With GGA-PBE, we obtain for HoAu3 [Pm-3m] a shear modulus G of 14 GPa and a Young's modulus (Y) of 40 GPa. With r²SCAN+rVV10, we obtain for CsUS3 [#221] a largest site-resolved magnetic moment of 1.22 μB and a magnetisation μ_0M of 0.00 T. With r²SCAN, we obtain for Al2AsTe [#166] a ΔH_f of -0.51 eV atom⁻¹. Calculations on Na2C2O4 [#14] with HSE yield a magnetic moment per atom of 0.00 μB/atom. Calculations on Li2VCl4 [#74] with r²SCAN yield a calculated density of 2.46 g/cm³, an energy relative to competing phases of 3 meV atom⁻¹ and a crystal binding energy relative to isolated atoms of 3.78 eV atom⁻¹. With r²SCAN, we obtain for CuPa2O6 [#14] a calculated density of 9.20 g/cm³ and a crystal binding energy relative to isolated atoms of 6.86 eV atom⁻¹. With r²SCAN, we obtain for MnSbF8 [#2] (remark: the magnetic order is undecided) a magnetic moment per atom of 0.40 μB/atom. With r²SCAN, we obtain for MnCo3 [Fm-3m] a shear modulus G of 101 GPa and a Young's modulus (Y) of 256 GPa. With r²SCAN+rVV10, we obtain for TlAuS [#51] a computed E_gap of 0.07 eV. With r²SCAN+U, we obtain for V2O5 [#129] a calculated density of 3.36 g/cm³. In the lab, V2O5 (rhombic, Pmmn) shows a density of 3.357 g/cm³ (291 K). With r²SCAN+rVV10, we obtain for Cs2MnZnAs2 [Pccm] a calculated density of 5.32 g/cm³, an energy relative to competing phases of 12 meV atom⁻¹ and a crystal binding energy relative to isolated atoms of 2.75 eV atom⁻¹. Calculations on Cs2LiInH6 [#166] with r²SCAN yield a ΔH_f of -0.22 eV atom⁻¹. Calculations on Pu2RuPd [#123] with GGA-PBE yield a calculated density of 14.04 g/cm³, an energy relative to competing phases of 20 meV atom⁻¹, a crystal binding energy relative to isolated atoms of 4.57 eV atom⁻¹ and a total density of states (TDOS) at E_F of 2.94 per eV per atom. Calculations on BaCaTe2 [#166] with GGA-PBE yield a ΔH_f of -1.71 eV atom⁻¹. Calculations on TaNbS [P4/nmm] with r²SCAN+rVV10 yield a ΔH_f of -0.70 eV atom⁻¹. With a Pourbaix diagram (r²SCAN, with tabulated energies of ions and oxides), we obtain for Ba2RhNbO6 [#63] (pH: 7) an energy above the Pourbaix hull at pH = 7 and E = 1.23 V of 0.24 eV atom⁻¹, a proportion of atoms other than O and H forming aqueous or gaseous species at 1.23 V and pH 7 of 50 % and a volume of O-bearing solid corrosion products normalized to the volume of material consumed (pH 7, 1.23 V) of 0.5.